r²SCAN+D4 run on monoclinic CuAuC₈N₆ in Cm (remark: doubtful: it includes the strain energy of another functional's geometry) finished: formation enthalpy = 0.5 eV atom⁻¹
MACE-MPA-0 (machine-learned potential) run on δ-caesium lead triiodide finished: atomic volume = 49 Å^3/atom; vs experiment: volume = 47.46 Å³/atom (295 K, diffraction)